Simulation summary

RuPtNi2Ge4 (space group Pm), +1.5% biaxial strain in the (010) plane, other dimensions held by LDA -> calculated band gap Eg 0.0 eV
monoclinic Cu₂PbO₂ (space group No. 15) by PBE (remark: doubtful) -> harmonic mean of the directional hole effective masses 1.471 mₑ
cubic PbHfO3 (space group Pm-3m), started as Pmmm by PBEsol -> calculated band gap Eg 2.4 eV; vs experiment: PbHfO3 (perovskite, Pbam): band gap 3.4 eV (optical measurement)
WCu5 (space group P6322), at 12 GPa by WC -> volume 12 Å³ per atom
gray elemental selenium, uniaxial strain ε = -2.25% along [11-20] by rev-vdW-DF2 (remark: doubtful: it relaxed to a cell whose proportions differ from the given one's by over 8%) -> harmonic mean of the directional hole effective masses 0.248 mₑ, total energy per atom referenced to zero strain 1.020 meV per atom, uniaxial tensile stress (negative in compression) -0.541 GPa; vs experiment: unstrained Se (trigonal, P3121): hole mass 1.4 m_e (density-of-states)
HfTi2VSi4 (space group Pmm2) by r2SCAN -> lattice constant a 3.568 Å, b lattice parameter 7.410 Å, unit-cell parameter c 4.590 Å, density 5.987 g/cm³, average nearest-neighbor distance 2.558 Å
trigonal TiSnO₄ (space group No. 164), pressure: 2 GPa by PBE -> average electron effective mass 0.53 mₑ
TaNbN (space group P3m1) by PBEsol -> formation energy per atom -1.0 eV atom⁻¹
epsilon-FeSi-type nickel monosilicide, biaxial ε∥ = -1.2%, (001) plane by PBEsol -> D(E) averaged from about 0.2 eV below to about 0.2 eV above EF 0.327 states/eV per atom, total energy per atom referenced to zero strain 1.837 meV per atom, average of the two in-plane principal stresses (tension taken as positive) -1.967 GPa
orthorhombic Cs₄HFBr₂ (space group No. 65), biaxial ε∥ = -2.4%, (010) plane by PBE -> average electron effective mass 0.75 mₑ
Li2NbOsO6 (space group R-3) by WC -> calculated band gap Eg 0.0 eV
trigonal ordered WS₀.₇₅Se₁.₂₅ (space group No. 156), biaxial ε∥ = +1%, (0001) plane by rev-vdW-DF2 -> volume 20 Å³ per atom
Ti2NbVN4 (space group R3m) by TPSS -> volume 10 Å³ per atom
orthorhombic BaCaTi₂O₆ (space group No. 25) by rSCAN (remark: doubtful) -> harmonic mean of the directional hole effective masses 1.397 mₑ
wurtzite cadmium(II) selenide (space group No. 186), +2.4% biaxial (0001) strain at constant perpendicular cell length by PBE+D3(BJ) -> average electron effective mass 0.06 mₑ; vs experiment: unstrained CdSe (P63mc): electron mass 0.13 m_e (at Γ)
trigonal titanium disulphide (TiS₂) (space group No. 164) by PBE+D3(BJ) -> D(E) averaged from about 0.2 eV below to about 0.2 eV above EF 0.178 states/eV per atom, avg. Fermi velocity vF 3.349 10⁵ m/s
trigonal LiAgSn₂ (space group No. 164) by PBE -> formation energy per atom -0.1 eV atom⁻¹
monoclinic ZrMo₃Te₈ (space group No. 6) by rVV10 -> lattice constant a 6.646 Å, b lattice parameter 3.582 Å, unit-cell parameter c 13.77 Å, density 7.104 g/cm³, average nearest-neighbor distance 2.803 Å, interaxial angle β in the conventional cell 93.63 °
rhombohedral ordered GaSe₀.₇₅S₀.₂₅ (space group No. 160) by GW (G₀W₀@PBE) -> calculated band gap Eg 1.8 eV
monoclinic Ge₃HfO₈ (space group No. 10) by HSE06@PBE -> calculated smallest direct gap 3.421 eV
hexagonal W₆AlSiC₄ (space group No. 187) by PBE -> formation energy per atom 0.1 eV atom⁻¹
tetragonal ordered Hf₀.₇₅Zr₀.₂₅O₂ (space group No. 115), biaxial ε∥ = +2%, (100) plane by HSE06@PBE -> calculated band gap Eg 6.4 eV
monoclinic HfZrRuN₃ (space group No. 11) by PET-OMat-S (machine-learned potential) (remark: without LO-TO splitting) -> highest Γ-point phonon frequency 620 cm-1
NaYZr2O6 (space group Cm), on the lattice of NaLaZr2O6 by WC -> calculated smallest direct gap 3.788 eV
orthorhombic CdHgSSe (space group No. 25), biaxial ε∥ = +3.6%, (001) plane by HSE06 -> calculated smallest direct gap 0.732 eV
monoclinic SrGa₂As₂ (space group No. 14) by PET-OMat-S (machine-learned potential) -> formation energy per atom -0.6 eV atom⁻¹
monoclinic CaSn₂CdO₄ (space group No. 6), pressure: 1.5 GPa by LDA -> maximum first-shell bond length around oxygen 2.800 Å, volume change -2.697 %
Al2B2N3As (space group Pmm2) by rev-vdW-DF2 -> calculated band gap Eg 1.1 eV
zinc blende Si₀.₅Ge₀.₅ by PBEsol -> volume 21 Å³ per atom
galena (lead monosulfide) by PBE -> calculated band gap Eg 0.5 eV; vs experiment: band gap 0.4 eV (298 K)
tetragonal HfV₂H₄ (space group No. 88) by r2SCAN -> lattice constant a 5.390 Å, unit-cell parameter c 7.790 Å, density 8.346 g/cm³, average nearest-neighbor distance 1.822 Å, minimum first-shell distance around V 1.790 Å, maximum first-shell bond length around vanadium 1.820 Å
rhombohedral In₄PbSi (space group No. 160) by MACE-MPA-0 (machine-learned potential) -> bulk modulus 31 GPa